First-principles data

## In3Al3N4P2 (P1), neutral Al vacancy (site 2 of 3), 24 atoms per supercell
hybrid DFT (HSE06) results
calculated largest spacing between adjacent energy levels near the Fermi level: 0.653 eV
calculated E_LUMO − E_HOMO: 0.653 eV
net spin magnetisation per cell: 1 μB
largest single-site spin moment (m_max): 0.190 μB

## Co2CuAl3(1 0 1) slab (P4/mmm), film thickness 10.8 Å
DFT (PBEsol) results
average nearest-neighbor distance: 2.427 Å
slab thickness between the outermost nuclei: 9.709 Å
smallest interatomic separation: 2.341 Å

## α-ZrSi (Pnma)
optB88-vdW results
calculated band gap: 0.00 eV
measured: band gap 0 eV (B27, metallic, no gap)

## Sr2PdAg3Sb4 (P-4m2), neutral Pd vacancy, 40-atom host supercell, chemical potentials taken from the elemental phases
hybrid DFT (HSE06) results
remark: doubtful: it includes the strain energy of another functional's geometry
energy of formation: 1.43 eV

## Ca2MgAg4Al3 (P-4m2)
DFT (r2SCAN) results
remark: doubtful: it includes the strain energy of another functional's geometry
formation energy: -0.24 eV atom⁻¹

## Ra2TeF2(1 0 1) slab (I4/mmm), film thickness 8.5 Å
LAK results
conduction band minimum below the vacuum level: 0.89 eV

## Cu2HgSnS2Se2 (C2)
hybrid DFT (HSE06) results
calculated largest spacing between adjacent energy levels near the Fermi level: 0.535 eV
calculated E_LUMO − E_HOMO: 0.535 eV

## Nb2Mn3Al(10-10) slab (P6_3/mmc), film thickness 8.3 Å
DFT (r2SCAN) results
remark: doubtful
N(E) within ~0.2 eV of EF: 0.927 states/eV per atom
spin polarization near the Fermi level: 7.57 %
largest single-site spin moment (m_max): 3.675 μB

## Ti3SnO8 (P2)
RS-DDH results
calculated largest spacing between adjacent energy levels near the Fermi level: 4.102 eV
calculated E_LUMO − E_HOMO: 4.102 eV

## Sc5PtNi4(1 0 1) slab (P4/mmm), film thickness 9.3 Å
DFT (r2SCAN) results
γ_surf: 1.92 J/m2

## strontium orthostannate (P4_2/ncm), Ru-for-Sn substitution, on 1 of 4 sublattice sites
hybrid DFT (HSE06) results
remark: doubtful
calculated largest spacing between adjacent energy levels near the Fermi level: 2.006 eV
measured: undoped Sr2SnO4 (Cmce): optical gap 4.6 eV (roughly, at an unstated temperature, by optical absorption)

## Ti2MoPd (Fm-3m), neutral Mo-on-Pd antisite, 32 atoms per supercell
DFT (PBEsol) results
N(E) within ~0.4 eV of EF: 0.711 states/eV per atom

## K2FeO6I (Fm-3m), neutral Fe-on-I antisite, 40 atoms per supercell
vdW-DF-cx results
remark: not the ground state
net spin magnetisation per cell: 25 μB
largest single-site spin moment (m_max): 3.841 μB

## WC-type niobium mononitride (P-6m2), Zn-for-Nb substitution, Zn doping level: 5.56%
DFT (PBEsol) results
N(E) within ~0.4 eV of EF: 0.239 states/eV per atom

## CaCu4In (F-43m), neutral Ca vacancy, 24 atoms per supercell
DFT (PBEsol) results
N(E) within ~0.4 eV of EF: 0.479 states/eV per atom

## cadmium sulphide (R3m), neutral S vacancy (site 3 of 3), 24 atoms per supercell
DFT (PBEsol) results
calculated largest spacing between adjacent energy levels near the Fermi level: 1.500 eV
calculated E_LUMO − E_HOMO: 1.500 eV
measured: undoped CdS (P63mc): band gap 2.42 eV

## ordered Cd0.5Zn0.5Se (R3m), neutral Zn vacancy (site 2 of 2), 32-atom host supercell, chemical potentials taken from the elemental phases
PET-MAD-S 1.6 (machine-learned potential) results
energy of formation: 3.44 eV

## Fe2CoGaC (P2/m), Zn-for-Ga substitution, on 1 of 6 sublattice sites
hybrid DFT (HSE06) results
remark: doubtful: the cell isn't fully relaxed
N(E) within ~0.4 eV of EF: 0.274 states/eV per atom
spin polarization near the Fermi level: 2.82 %
net spin magnetisation per cell: 40.14 μB
largest single-site spin moment (m_max): 2.765 μB

## Mg4Au5Al (P4/mmm)
DFT (PBEsol) results
calculated band gap: 0.00 eV

## CoAuCuSn3 (P-3m1)
hybrid DFT (HSE06) results
N(E) within ~0.4 eV of EF: 0.357 states/eV per atom

## CdHg2SeTe2(1 0 0) slab (Imm2), film thickness 4.5 Å
DFT (PBEsol) results
ionization potential: 5.16 eV

## Ta4TiC5 (R-3m), vanadium-for-Ta substitution (site 2 of 2), on 1 of 16 sublattice sites
N12 results
N(E) within ~0.4 eV of EF: 0.333 states/eV per atom

## Hf2ZrS4Se2, atomically thin sheet
hybrid DFT (HSE06) results
calculated largest spacing between adjacent energy levels near the Fermi level: 1.724 eV
calculated E_LUMO − E_HOMO: 1.724 eV

## Zr2ZnAl, (100) slab, approximately 11 Å in thickness, {110}-oriented with respect to the parent tetragonal axes
AM05 results
N(E) within ~0.2 eV of EF: 0.967 states/eV per atom

## ordered Cd0.25Zn0.75Te(0 1 0) slab (Cm), film thickness 8.7 Å
DFT (PBEsol) results
ionization potential: 5.22 eV

## Zr2Cr3Si (P63/mmc), neutral Zr vacancy, 36-atom cell
HSE12s results
N(E) within ~0.4 eV of EF: 0.626 states/eV per atom

## bixbyite scandia, Ca-for-Sc substitution (site 1 of 2), on 1 of 16 sublattice sites
DFT (r2SCAN) results
ΔE_sub: 4.49 eV

## YPdGa2(0 1 0) slab (Cmcm), film thickness 10.0 Å
r2SCAN+D3(BJ) results
N(E) within ~0.2 eV of EF: 0.457 states/eV per atom

## InGa3AsPSb2 (I2_12_12_1)
DFT (PBEsol) results
calculated band gap: 0.00 eV

## titanite-type CaGe2O5 (C2/c), Mg substituting for Ge (4-fold site), 25% Mg
WC results
net spin magnetisation per cell: 2 μB
largest single-site spin moment (m_max): 0.354 μB

## Cs2PbSbH (P21/m)
PET-MAD-S 1.6 (machine-learned potential) results
V/N: 40.1 Å³/atom

## RbKAlF5 (Pmmm), O-for-F substitution (2-fold site), on 1 of 20 sublattice sites
r2SCAN+D3(BJ) results
net spin magnetisation per cell: 1 μB
largest single-site spin moment (m_max): 0.778 μB